DFT results

According to r²SCAN, the TiWSi (10-10) surface [P-62m] has a surface energy of 2.6 J/m2. At the r2SCANh level, double perovskite Ca2FeWO6 [P21/c] shows a calculated least direct gap of 1.58 eV, a calculated band gap with spin-orbit coupling of 1.40 eV, a density of 5.93 g/cm³ and an energy above competing phases of 1 meV/atom. At the r²SCAN level, ZrB [Pnma] shows a shear modulus of 144 GPa and a Young's modulus of 340 GPa. At the r²SCAN level, MgZr4N5 [I4/m] shows an energy of the cheapest swap of two unlike atoms of 0.29 eV. According to r2SCAN+rVV10, YPtCu [Imm2] has a formation energy of -0.8 eV/atom. At the the study of adsorption in HSE06 (starting from r2SCAN's structures) level, the K4Bi2O5 (01-1) surface [P-1] (remark: at this coverage) shows an adsorption energy of H by HSE06 of 0.38 eV. At the r2SCAN+rVV10 level, BaPd2Al3 [P6/mmm] shows a shear modulus of 33 GPa and a Young's modulus of 89 GPa. According to band alignment (HSE06, as a correction to r2SCAN+rVV10), the (0001) surface of ScHCl2 [P63/mmc] has a margin for making hydrogen at pH 7 by HSE06 of 0.80 eV, a margin for making oxygen at pH 7 by HSE06 of 2.13 eV and a limiting margin for splitting neutral water by HSE06 at the most stable face of 0.80 eV. According to r2SCAN+rVV10, Ac3AlS6 [Cmc21] has a density of 5.30 g/cm³, an energy above competing phases of 23 meV/atom and a cohesive energy of 5.62 eV/atom. At the HSE06 level, FeNb2O6 [Pbcn] shows a volume of 11 Å³/atom. When it is measured, the volume is 11.47 Å³/atom (diffraction). At the r²SCAN level, ordered Cd0.5Zn0.5Se [I-42d] shows a shear modulus of 21 GPa and a Young's modulus of 57 GPa. At the an optimally tuned hybrid with spin-orbit coupling level, ZrOSe [P213] shows a calculated band gap of 3.1 eV.